Calculated properties

HSE06@PBE predicts that rhombohedral ordered Ga0.5Al0.5Sb (space group R3m, no. 160) has a theoretical smallest direct gap of 0.621 eV.
HSEsol gives La2ZrN2S2 (space group P-6m2) a theoretical smallest direct gap of 1.078 eV.
HSEsol predicts that Zr3TiS8 (space group Amm2) has a theoretical smallest direct gap of 1.284 eV.
HSEsol gives tetragonal ordered Hf0.5Ti0.5O2 (space group I-4m2, no. 119) a theoretical smallest direct gap of 4.107 eV.
HSE06@PBE predicts that tetragonal BiOCl (space group P4/nmm) (at 8 GPa) has a theoretical smallest direct gap of 4.120 eV. In experiments on BiOCl (P4/nmm) at ambient pressure, the smallest direct gap is 3.5 eV (298 K, optical absorption).
HSE06 gives trigonal ordered In0.5Ga0.5As (space group P3m1, no. 156) a theoretical smallest direct gap of 0.530 eV. When In0.5Ga0.5As (alloy, F-43m) is measured, the band gap is 0.75 eV.
GW (G₀W₀@PBE) predicts that rutile tin(IV) oxide (space group P42/mnm, no. 136) has a theoretical smallest direct gap of 2.457 eV. In the lab, it shows an optical gap of 3.63 eV (powder, diffuse reflectance).
HSE06 gives gamma-copper monochloride a theoretical smallest direct gap of 2.353 eV. Experiment gives CuCl (F-43m) a band gap of 3.4 eV (zincblende).